DFT results

MgCoTeO6 [P-31c] by r2SCAN+U and HSE06 → static dielectric constant ε_0 11.2
CaInAlS4 [Cmcm] by r²SCAN → static dielectric constant ε_0 9.9
LaNbO4 (lanthanum orthoniobate) [P2/c, no. 13] by r²SCAN → static dielectric constant ε_0 17.6; vs expt.: LaNbO4 (C2/c): static permittivity = 20 (ceramic, microwave frequency)
GaS [R3m] by r2SCAN and r2SCAN+rVV10 → static dielectric constant ε_0 8.1; vs expt.: GaS (P63/mmc): static permittivity = 8.63 (average over crystal directions)
Ba3P4Si2 [C2/c, no. 15] by r2SCAN and r2SCAN+rVV10 → static dielectric constant ε_0 19.1
BaF7Nb [P21/m, no. 11] by r²SCAN → static dielectric constant ε_0 8.8
Ca3UO6 [R-3] by r²SCAN → static dielectric constant ε_0 9.5
bavsiite (BaO7Si2V) by r2SCAN+U and HSE06 → static dielectric constant ε_0 10.8
BCa2HN2 [Pnma, no. 62] by r²SCAN → static dielectric constant ε_0 10.3
Al3Cs2F12Li [R-3m, no. 166] by r²SCAN → static dielectric constant ε_0 7.3
B2C6Ca [Fmm2, no. 42] by r²SCAN → static dielectric constant ε_0 14.0
Ba3Mo2O9Ti [C2, no. 5] by r2SCAN+U and PBEsol+U → static dielectric constant ε_0 37.2
Na2Ti4O9 (sodium tetratitanate) [C2/m, no. 12] by r²SCAN (remark: has imaginary modes) → static dielectric constant ε_0 24.0
CaAgScS3 [P21/m] by r²SCAN → static dielectric constant ε_0 21.8
KPZn [P63/mmc, no. 194] by r²SCAN → static dielectric constant ε_0 10.3
CrFeMgO4 [P4122, no. 91] by r2SCAN+U and HSE06 → static dielectric constant ε_0 11.2